First-principles data

## In3Ga2As4Sb in R3m, No. 160, at 1.5 gigapascals
PET-OMAD-S (machine-learned potential) results
volume: 26.5 Å³/atom

## IrGaAl2 in Cmcm, No. 63, in the CoGaAl2 lattice
r2SCAN meta-GGA results
DOS within ~0.2 eV of E_F: 0.271 states/eV per atom

## KAg2YCl6 in R-3, No. 148
HSE06 hybrid DFT results
calculated min. direct gap: 4.766 eV

## Sc2Ge in P63/mmc
HSE06 hybrid DFT results
lowest optical phonon frequency at Γ (imaginary shown as negative): 123.3 cm-1

## PdAuSn in I4mm, No. 107
DFT (PBEsol) results
resistivity ρ at 300 K: 13.8 μΩ-cm

## magnesium metasilicate (MgSiO3) in C2/m, No. 12
rigid-ion Morse (force field) results
volume: 10.2 Å³/atom
measured: MgSiO3 (Pbca): volume = 10.39 Å³/atom (diffraction)

## RbTaF3 in Pm-3m, No. 221, (001)-plane biaxial strain: -1.5%
HSE06 hybrid DFT results
lowest optical phonon frequency at Γ (imaginary shown as negative): 66.09 cm-1

## Au2AgIn in I4/mmm
PET-OMat-S (machine-learned potential) results
volume: 18.9 Å³/atom

## CaGe3S4 in Pm, No. 6
rVV10 results
calculated energy band gap: 0.78 eV

## ErIrSi3 in I4mm, No. 107
PBEsol+U+SOC results
total magnetic moment per atom: 0.57 μ_B/atom

## Al3BN4 in P-43m, No. 215
SevenNet-0 (machine-learned potential) results
lowest optical phonon frequency at Γ (imaginary shown as negative): 314.2 cm-1

## LaLuCN2O2 in P3m1, No. 156
DFT (PBEsol) results
m_e*: 0.77 m₀